DFT results

ordered Fe3Sn0.5Si0.5 in P4/mmm, +3.6% uniaxial strain along [110] | MACE-MPA-0 (machine-learned potential) | volume: 12.5 Å³ per atom
Fe3SnTe2 in P6_3/mmc | LDA | density of states within about 0.4 eV of the Fermi level: 0.931 states/eV per atom | spin polarisation near the Fermi level: -33.06 % | largest spin moment on one atom: 2.326 μB | magnetocrystalline anisotropy (positive for an easy axis): 0.741 meV/atom | magnetocrystalline anisotropy per volume (positive for an easy axis): 6.112 MJ/m³ | orbital moment of the most magnetic element: 0.077 μB
W2S3Se in P3m1 | rev-vdW-DF2 | theoretical smallest direct gap: 1.390 eV
Na2ScBiSe2S2 in P2/m | vdW-DF-cx | hole mass (harmonic mean over directions): 0.421 m_e
UFe3B2 in P6/mmm, +1.5% biaxial strain in the (0001) plane | CHGNet 0.3.0 (machine-learned potential) | energy relative to the unstrained cell: 3.116 meV/atom | mean in-plane stress, positive in tension: 2.837 GPa
Fe2VCSn in P4/mmm | PET-OMat-S (machine-learned potential) (remark: not the ground state; without LO-TO splitting) | top optical phonon: 614 cm⁻¹
Nb2Re2S5Te3 in P3m1, -2% biaxial strain in the (0001) plane | HSE06+D3(BJ) | density of states within about 0.4 eV of the Fermi level: 0.518 states/eV per atom
CaFe2C2 in I4/mmm, at 2 GPa | r2SCAN | lattice constant a: 3.452 Å | lattice constant c: 9.721 Å | density: 5.038 g/cm³ | mean distance to the nearest neighbour: 2.105 Å
Pd2Si in P6_3/mmc | PBEsol | volume: 13.9 Å³ per atom [observed: Pd2Si (P-62m): volume 13.94 Å³/atom (diffraction)]
KAlSiO4 in I-4, -1% biaxial strain in the (001) plane | HSE06 | lattice constant a: 5.285 Å | lattice constant c: 7.684 Å | density: 2.447 g/cm³ | mean distance to the nearest neighbour: 1.800 Å | shortest distance from K to its first shell of neighbours: 2.774 Å | longest distance from K to its first shell of neighbours: 2.774 Å [observed: unstrained KAlSiO4 (kalsilite, hexagonal, P63): density 2.61 g/cm³ (specific gravity of mineral)]
SbS2 in C2/m, +3% biaxial strain in the (001) plane | rev-vdW-DF2 | volume: 24.1 Å³ per atom
Ta3Co2Cu in P4/mmm | MACE-MPA-0 (machine-learned potential) | energy of formation: -0.03 eV per atom
HfRuNi4 in F-43m | PET-OMat-S (machine-learned potential) | bulk modulus: 199 GPa
BaYLiS3 in P21/m | MACE-MPA-0 (machine-learned potential) | lowest optical phonon at the zone centre (negative if imaginary): 51.99 cm⁻¹
Ti5CoSi2 in P-4m2 | MS0 | volume: 14.4 Å³ per atom
Fe5RhPt2 in P3m1 | MACE-MPA-0 (machine-learned potential) | elastic constant C44: 29.00 GPa | Poisson's ratio (Hill average): 0.384 | longitudinal speed of sound in a polycrystal: 4.219 km/s | transverse speed of sound in a polycrystal: 1.830 km/s | elastic Debye temperature: 258.2 K
Ti4Mn3Fe in I4/mmm | r2SCAN | theoretical band gap: 0.00 eV
Cu2NiSnO4 in P2/m, spins 90° spiral | HSEsol (remark: doubtful: the k-points may have missed a band edge, or a crossing of bands) | theoretical band gap: 1.96 eV
TiAg8 in I4/mmm | EAM (force field) | shear modulus (Hill average): 30.09 GPa | Young's modulus (Hill average): 81.61 GPa | elastic constant C11: 147.6 GPa | elastic constant C12: 51.93 GPa | elastic constant C13: 84.35 GPa | elastic constant C33: 114.4 GPa
Bi2Se2Te in R3m, +1% biaxial strain in the (0001) plane | PBE0 | theoretical smallest direct gap: 1.243 eV [observed: unstrained Bi2Se2Te (alloy, R-3m): band gap 0.25 eV (ARPES at 10-80 K)]
C3H9ClSi in P2_1/m, at 4 GPa | HSE06+D3 | theoretical band gap: 7.61 eV
Sb2Se2Te in R-3m, +2% uniaxial strain along [11-20] | rVV10 | volume: 30.2 Å³ per atom [observed: unstrained Sb2Se2Te (R3m): volume 28.79 Å³/atom (diffraction)]
Sr3RuO6 in C2/m, -0.5% uniaxial strain along [100] | PBEsol | volume: 14.4 Å³ per atom
C24H12Cl4N4O2S8 in P-1, at 1 GPa | rVV10 | density of states within about 0.4 eV of the Fermi level: 0.077 states/eV per atom
TiFe4Zn in F-43m, -0.8% biaxial strain in the (110) plane | r2SCAN (remark: doubtful) | net moment: 1.06 μB per atom
GaAl3N3As in P3m1 | WC | theoretical band gap: 0.00 eV
Ag2InF5 in Cmcm | HSE06 | theoretical band gap: 2.79 eV
FePO4 in C2 | r2SCAN | largest spin moment on one atom: 4.047 μB [observed: FePO4 (Pnma): ordered moment 4.15 μB (for Fe, at 2 K, by neutron diffraction, on a powder)]
CsHg2GaTe4 in I222 | PBEsol+D3(BJ) (remark: doubtful: it relaxed to a cell whose proportions differ from the given one's by over 8%) | volume: 33.3 Å³ per atom
Ga2BiO5 in C2/c | PBEsol | volume: 11.9 Å³ per atom
Na6CdSn2 in C2/m | LAK | density of states within about 0.2 eV of the Fermi level: 0.079 states/eV per atom
Sc6CN2 in C2/m | r2SCAN | density of states within about 0.2 eV of the Fermi level: 0.578 states/eV per atom | shear modulus (Hill average): 60.76 GPa | Young's modulus (Hill average): 151.7 GPa | Poisson's ratio (Hill average): 0.249 | longitudinal speed of sound in a polycrystal: 7.235 km/s | transverse speed of sound in a polycrystal: 4.184 km/s